MgCd3O4 [Amm2], (010) surface, 13.0 Å film by PBE0@PBE -> electron affinity χ 4.8 eV
ZrTiO4 [Pc], (010) surface, 5.0 Å film by GGA-PBE -> computed energy gap 3.2 eV [observed: bulk ZrTiO4 (alloy, Pbcn): band gap = 3.65 eV (diffuse reflectance at room temperature)]
monoclinic SnTaS3Se [Pm, #6], ultrathin sheet, 1 monolayer by LDA -> electronic DOS in a window of about ±0.2 eV centered on the Fermi energy 0.373 states/eV per atom
rhombohedral GaInSe2 [R3m, #160] by r2SCAN+D4 -> electron effective mass 0.11 m_e
monoclinic AlGa2In3N6 [Cm, #8], v_{Ga}[0] (site 1 of 2), supercell of 36 atoms by GGA-PBE -> mean outward displacement of first-shell atoms from the defect site 0.292 angstrom, largest host-atom relaxation distance 0.310 angstrom
orthorhombic Al2CuRu [Cmme, #67], Co_{Cu}, site fraction 1/8 by GGA-PBEsol -> unit-cell parameter a 5.065 angstrom, lattice parameter b 8.105 angstrom, unit-cell parameter c 5.104 angstrom, average nearest-neighbor distance at the 12-coordinate dopant site 2.644 angstrom, ΔV_atom/V_atom -0.278 %
tetragonal TiZrSr2O6 (100) [I4/m, #87], thickness t = 8.4 Å by GGA-PBEsol -> electron affinity χ 3.1 eV
HfTi3N4 [Pmmm], neutral Hf vacancy, 32-atom cell by GGA-PBE -> electronic DOS in a window of about ±0.4 eV centered on the Fermi energy 0.387 states/eV per atom
cubic Cd (cadmium metal) [Fm-3m, #225], (111)-oriented surface, thickness t = 22.7 Å by GGA-PBEsol (remark: doubtful: the k-mesh, or the interpolation on it, may be too coarse) -> electronic DOS in a window of about ±0.2 eV centered on the Fermi energy 0.304 states/eV per atom
ilmenite-type LiNbO3 [R-3] by GGA-PBE -> unit-cell parameter a 5.242 angstrom, unit-cell parameter c 14.43 angstrom, mass per unit volume 4.291 g/cm3, mean NN distance 1.947 angstrom, average bond length from Li to its 6 closest atoms 2.223 angstrom [observed: a = 5.212, c = 14.356 Å (diffraction); LiNbO3 (R3c): density = 4.6 g/cm³]
orthorhombic PdSeS (100) [Pca21, #29], thickness t = 8.8 Å by r²SCAN -> electron affinity χ 4.7 eV
rock salt lanthanum monoantimonide [Fm-3m, #225], Hf_{La}, site fraction 1/16 by GGA-PBEsol -> substitutional energy 2.0 eV
orthorhombic Sn2Pb4Se4TeS [Amm2, #38] by MACE-MPA-0 (machine-learned potential) -> E_form -0.5 eV/atom
monoclinic Sn2Si4C5Ge [Pm, #6], v_{Si}[0] (site 4 of 4), supercell of 24 atoms by GGA-PBE -> electronic DOS in a window of about ±0.4 eV centered on the Fermi energy 0.223 states/eV per atom
FeB-type zirconium monosilicide (001), thickness t = 7.9 Å by WC (remark: doubtful: it includes the strain energy of another functional's geometry) -> E_surf 2.5 J/m²
trigonal SnTiSe4 [P3m1, #156], Sb_{Sn}, site fraction 1/4 by PBE+D3(BJ) -> substitutional energy 0.6 eV
trigonal MoVN2 (10-10) [P-3m1, #164], thickness t = 4.9 Å by GGA-PBE -> mean NN distance 2.030 angstrom, slab thickness d between the centres of the outermost atoms 3.699 angstrom, minimum atomic pair distance r_min 1.985 angstrom
ScGe2SbSe5 [P3m1], sheet, 2 layers by rev-vdW-DF2 (remark: doubtful) -> vacuum work function 4.2 eV
orthorhombic BiLiSeTe (100) [Pmn21, #31], thickness t = 4.4 Å by HSE06@PBE -> computed energy gap 1.8 eV
cubic AgTi3 (111) [Pm-3m, #221], thickness t = 4.7 Å by r²SCAN -> E_surf 1.8 J/m²
monoclinic Ga4InAlP4As2 [Cm, #8] by GGA-PBE -> electron effective mass 0.10 m_e
monoclinic Cu7InO4 [C2/m, #12], v_{Cu}[0] (site 2 of 4), 24-atom simulation cell, with respect to the elemental phases by r²SCAN -> defect formation enthalpy ΔHf 0.5 eV
anatase (titania), (110)-oriented surface, thickness t = 4.0 Å by rigid-ion Morse (force field) -> E_surf 2.2 J/m² [observed: TiO2 (anatase, I41/amd): mean surface energy = 0.7 J/m²]
ZrPtSi2 [Pmc21], (010) surface, 6.9 Å film by GGA-PBEsol -> vacuum work function 3.1 eV
hexagonal MoZrS4 [P-6m2, #187], vanadium incorporated on the Zr sublattice, site fraction 1/4 by r²SCAN -> electronic DOS in a window of about ±0.4 eV centered on the Fermi energy 0.180 states/eV per atom, spin polarisation in the vicinity of the Fermi level 57.48 %, M_tot per cell 1.26 μ_B, maximum spin magnetic moment on a single atom 1.046 μ_B
monoclinic Sn4CuAu3 (100) [C2/m, #12], thickness t = 16.2 Å by GGA-PBEsol -> electronic DOS in a window of about ±0.2 eV centered on the Fermi energy 0.443 states/eV per atom
tetragonal Fe4Li4P2SbAs [I4mm, #107] by GGA-PBE (remark: doubtful: it includes the strain energy of another functional's geometry) -> formation energy referenced to the P4mm phases of Li2Fe2PAs and Li2Fe2PSb 6.555 meV atom⁻¹
rhombohedral GaAlIn2O6 [R3, #146], Li_{i}[0], 40-atom simulation cell, with respect to the elemental phases by MS2 (remark: doubtful: it includes the strain energy of another functional's geometry) -> defect formation enthalpy ΔHf 0.0 eV
orthorhombic TaTiSi4 (110) [F222, #22], thickness t = 4.1 Å by r²SCAN -> vacuum work function 4.0 eV
MoN [P63/mmc], (10-10) surface, 4.9 Å film by GGA-PBE (remark: doubtful: it includes the strain energy of another functional's geometry) -> E_surf 2.0 J/m²
D022 tantalum trialuminide [I4/mmm, #139] by GGA-PBEsol -> unit-cell parameter a 3.831 angstrom, unit-cell parameter c 8.503 angstrom [observed: a = 3.84 Å (tI8)]
trigonal InScYN3 [P3m1, #156] by GGA-PBE -> unit-cell parameter a 3.355 angstrom, unit-cell parameter c 8.042 angstrom